Computed values

Formula & Space group & measured & Functional & Remark & Result \\
\hline
rock-salt MoN & - & MoN (P63mc): shear modulus = 190 GPa (ultrasonic sound velocities) & PET-OMat-S (machine-learned potential) & doubtful: the cell is unstable against strain in DFT & Hill-averaged shear modulus G$_{H}$ 63.08 GPa; VRH-averaged elastic modulus E 176.9 GPa; elastic stiffness constant C$_{11}$ 511.3 GPa; elastic stiffness constant C$_{12}$ 195.2 GPa; elastic stiffness constant C$_{44}$ 30.29 GPa; Poisson's ratio (Voigt–Reuss–Hill average) 0.402 \\
zinc-blende SnGe & - & - & DFT-PBEsol & - & Hill-averaged shear modulus G$_{H}$ 30.75 GPa; VRH-averaged elastic modulus E 77.16 GPa; elastic stiffness constant C$_{11}$ 81.75 GPa; elastic stiffness constant C$_{12}$ 37.66 GPa; elastic stiffness constant C$_{44}$ 38.45 GPa \\
Zn$_{4}$Se$_{3}$Te & Cm & - & PET-OMAD-S (machine-learned potential) & - & Hill-averaged shear modulus G$_{H}$ 26.11 GPa; VRH-averaged elastic modulus E 68.12 GPa \\
WTeO$_{6}$ & P4/mmm & - & MACE-MPA-0 (machine-learned potential) & - & Hill-averaged shear modulus G$_{H}$ 111.0 GPa; VRH-averaged elastic modulus E 272.7 GPa; elastic stiffness constant C$_{11}$ 474.3 GPa; elastic stiffness constant C$_{12}$ 7.31 GPa; elastic stiffness constant C$_{13}$ 13.26 GPa; elastic stiffness constant C$_{33}$ 486.8 GPa \\
marcasite-type RuP$_{2}$ & Pnnm & - & DFT-r2SCAN & - & Hill-averaged shear modulus G$_{H}$ 153.2 GPa; VRH-averaged elastic modulus E 366.5 GPa; Poisson's ratio (Voigt–Reuss–Hill average) 0.197; v$_{L}$ (polycrystal) 8.087 km s⁻¹; polycrystalline transverse sound velocity 4.970 km s⁻¹ \\
Ga4AlN5 & R3m & - & SevenNet-0+D3(BJ) (machine-learned potential) & - & Hill-averaged shear modulus G$_{H}$ 90.52 GPa; VRH-averaged elastic modulus E 234.8 GPa; elastic stiffness constant C$_{11}$ 346.1 GPa; elastic stiffness constant C$_{12}$ 132.4 GPa; elastic stiffness constant C$_{13}$ 101.3 GPa; elastic stiffness constant C$_{33}$ 372.8 GPa \\
rutile GeO$_{2}$ & - & shear modulus = 150.8 GPa (rutile structure, 298 K, isotropic average), Young's modulus = 378 GPa (tetragonal), C11 = 337.2 GPa (rutile structure, 298 K), C12 = 188.2 GPa (rutile structure, 298 K), C13 = 187.4 GPa (single crystal, ultrasonics) & PBE+D3(BJ) & - & Hill-averaged shear modulus G$_{H}$ 126.2 GPa; VRH-averaged elastic modulus E 317.0 GPa; elastic stiffness constant C$_{11}$ 273.4 GPa; elastic stiffness constant C$_{12}$ 163.7 GPa; elastic stiffness constant C$_{13}$ 155.8 GPa \\
SnMgN$_{2}$ & P3m1 & - & DFT-PBE & doubtful & Hill-averaged shear modulus G$_{H}$ 56.61 GPa; VRH-averaged elastic modulus E 145.7 GPa; elastic stiffness constant C$_{11}$ 204.1 GPa; elastic stiffness constant C$_{12}$ 86.81 GPa; elastic stiffness constant C$_{13}$ 63.09 GPa; elastic stiffness constant C$_{33}$ 194.1 GPa \\